Simulation summary

Within LDA, a sheet of rhombohedral BiI3 [R-3] (2 layers) is found to have an ionisation energy of 6.58 eV. Experimentally, BiI3 (R-3) has an ionisation energy of 6 eV (film, ultraviolet photoelectron spectroscopy).

A sheet of α-GeSe [Pnma] (1 layer) was studied in PW91, where its ionisation energy equals 4.54 eV. As measured, GeSe (orthorhombic layered, Pnma) has an ionisation energy of 5.48 eV (XPS).

An isolated sheet of monoclinic H4CdZnO4 [No. 10] (1 layer) was studied in HSE06@PBE, where its ionisation energy equals 5.53 eV.

The (110) surface plane of monoclinic AlTaO4 [No. 12] (7.2 Å film) was studied in HSE06@PBE, where its ionisation energy equals 8.46 eV.

The (11-20) surface plane of trigonal Si3Ge2Sn [No. 156] (8.0 Å film, hydrogen-capped) was studied in PBEsol, where its ionisation energy equals 4.56 eV.

Within HSE06, the (11-20) surface plane of trigonal ordered Si0.5Ge0.25Sn0.25 [No. 156] (6.2 Å film, hydrogen-capped) is found to have an ionisation energy of 5.50 eV.

Within PBEsol+D3(BJ), the (010) surface plane of monoclinic SiO2 [No. 9] (12.8 Å film) is found to have an ionisation energy of 5.96 eV. Experiment gives SiO2 (amorphous) an ionisation energy of 9.4 eV.

The (100) surface plane of monoclinic InGaAlN3 [No. 4] (9.8 Å film) was studied in r2SCAN, where its ionisation energy equals 5.54 eV.

Within HSE06, the (110) surface plane of zincblende AlP (3.9 Å film) is found to have an ionisation energy of 6.57 eV.

Within rev-vdW-DF2, a sheet of PbBr2 [Pnma] (3 layers) is found to have an ionisation energy of 7.00 eV.

The (110) surface of LiZnN [F-43m] (5.2 Å film) was studied in PBE, where its ionisation energy equals 4.10 eV.

The (100) surface of HfTiO4 [I-4m2] (7.8 Å film) was studied in r2SCAN, where its ionisation energy equals 7.15 eV.